Calculated properties

Ba<sub>7</sub>Ca<sub>16</sub>HgBr<sub>48</sub> (P31m); r2SCAN0; net magnetic moment μ: 0.00 μB per atom
Cd<sub>4</sub>Ta<sub>2</sub>O<sub>9</sub>(10-1) surface (P2<sub>1</sub>/c); DFT (r2SCAN); surface energy γ: 1.15 J/m²
Au<sub>5</sub>Bi<sub>2</sub>Sb<sub>4</sub> (C2/c); r2SCAN+D4; B<sub>0</sub>: 74 GPa
RuOs3Al4Si2 (Amm2); DFT (r2SCAN); B<sub>0</sub>: 232 GPa
V<sub>2</sub>B<sub>2</sub>C (R-3m); DFT (r2SCAN); net magnetic moment μ: 0.00 μB per atom
Ge<sub>12</sub>Si<sub>5</sub> (Fd-3m); hybrid DFT (HSE06); mean atomic volume: 25.3 Å³/atom
W<sub>7</sub>Ge (P4/nmm); DFT (r2SCAN); mean atomic volume: 15.7 Å³/atom
KLaNb<sub>4</sub>O<sub>12</sub> (Amm2), ion: Li, by: interstitial, directions: 1; a learned potential (on structures that it relaxed and DFT didn't); MLIP migration barrier of interstitial Li along the lowest-energy path: 0.40 eV
Ta3Au2C2 (R-3m); DFT (r2SCAN); shear modulus: 100 GPa; modulus of elasticity: 260 GPa
Ta<sub>5</sub>CN<sub>4</sub> (Amm2); DFT (r2SCAN); D<sub>calc</sub>: 14.83 g/cm³; E<sub>compound</sub> − E<sub>competing</sub> phases: 84 meV/atom; atomization energy per atom: 7.76 eV per atom; total density of states (TDOS) at E<sub>F</sub>: 0.40 per eV per atom
AgPd<sub>7</sub>O<sub>12</sub> (P2/m); DFT (r2SCAN); shear modulus: 55 GPa; modulus of elasticity: 150 GPa
PdMo<sub>2</sub>O<sub>8</sub> (Pnnm), nitrogen dopant on an oxygen site; r2SCAN, against HSE06's band edges; E<sub>peak</sub> of the acceptor emission: 1.96 eV; classical energy barrier to non-radiative capture at the defect: 2.27 eV
sodium tetratitanate (Na<sub>2</sub>Ti<sub>4</sub>O<sub>9</sub>) (P-3c1); r2SCAN+rVV10; E<sub>f</sub>: -2.98 eV per atom
Ni<sub>6</sub>Ag<sub>3</sub>Zn<sub>2</sub>In<sub>13</sub> (P3m1); DFT (r2SCAN); mean atomic volume: 19.1 Å³/atom
Zr<sub>2</sub>Ru<sub>3</sub>OsSi<sub>2</sub> (R3m); DFT (r2SCAN); calculated energy gap: 0.56 eV
Pt<sub>5</sub>Te<sub>8</sub>(0001) surface (P-3m1), slab: large; the study of adsorption in BEEF-vdW (on RPBE's structures); Bayesian error estimate for the OH adsorption energy (BEEF-vdW): 0.11 eV; Bayesian error estimate for the OOH adsorption energy (BEEF-vdW): 0.24 eV; σ<sub>BEEF</sub>-vdW(ΔE<sub>ads</sub>(OH) − ΔE<sub>ads</sub>(OOH)): 0.16 eV
MnTaO<sub>3</sub> (R-3); DFT (r2SCAN); shear modulus: 44 GPa; modulus of elasticity: 121 GPa
CoGaAl(010) surface (Pnma), no spin; DFT (r2SCAN); E<sub>vac</sub> − E<sub>F</sub>: 4.73 eV
AgPt<sub>2</sub>SeS<sub>2</sub> (C2/m); hybrid DFT (HSE06); calculated lowest direct bandgap: 0.94 eV
magnesium tetraboride (MgB<sub>4</sub>) (Pnma); DFT (r2SCAN); weighted surface energy of the Wulff shape: 2.10 J/m²; Wulff area ratio A<sub>hkl</sub>/A<sub>total</sub> for the dominant form: 32 %; degree of flatness of the equilibrium particle shape: 1.26; degree of elongation of the equilibrium particle shape: 1; sphericity Ψ of the equilibrium particle shape: 0.94; energy of formation of a 5 nm nanocrystal: -0.026 eV per atom
NaMg15Hf15CrB64 (P6/mmm); DFT (r2SCAN); mean atomic volume: 9.8 Å³/atom
Mg<sub>2</sub>Mo<sub>2</sub>C(0001) surface (P-3m1); the study of adsorption in HSE06+D4 (starting from r2SCAN's structures); C adsorption energy (HSE06+D4): 3.40 eV; O adsorption energy (HSE06+D4): -1.68 eV; ΔE_C* − ΔE_O* at the HSE06-D4 level: 5.08 eV
V<sub>2</sub>Ru(105) surface (I4/mmm); DFT (r2SCAN); surface energy γ: 3.17 J/m²
betaII-lithium orthovanadate(230) surface; r2SCAN+rVV10; surface energy γ: 0.68 J/m²
WGe2 (C2/m); DFT (r2SCAN); net magnetic moment μ: 0.00 μB per atom
BaCuGe (C2/m); DFT (r2SCAN); E<sub>f</sub>: -0.45 eV per atom
CsNa3In4Te8 (Pccm); r2SCAN+rVV10; D<sub>calc</sub>: 5.33 g/cm³; E<sub>compound</sub> − E<sub>competing</sub> phases: 8 meV/atom; atomization energy per atom: 2.94 eV per atom
K<sub>2</sub>Li<sub>2</sub>CuGaSe<sub>4</sub> (Ibam); hybrid DFT (HSE06); mean atomic volume: 23.8 Å³/atom
Ni2B (Pa-3); DFT (r2SCAN); B<sub>0</sub>: 224 GPa; vs observed: Ni2B (I4/mcm): bulk modulus 236.8 GPa (powder, high-pressure X-ray diffraction)
Ta<sub>5</sub>Re<sub>2</sub>Se<sub>2</sub> (I4/mmm); rev-vdW-DF2; net magnetic moment μ: 0.00 μB per atom
RhSbS (Pca21); r2SCAN+rVV10; B<sub>0</sub>: 138 GPa
BaSc<sub>8</sub>Sn<sub>2</sub>Te<sub>8</sub> (Cmcm); DFT (r2SCAN); B<sub>0</sub>: 54 GPa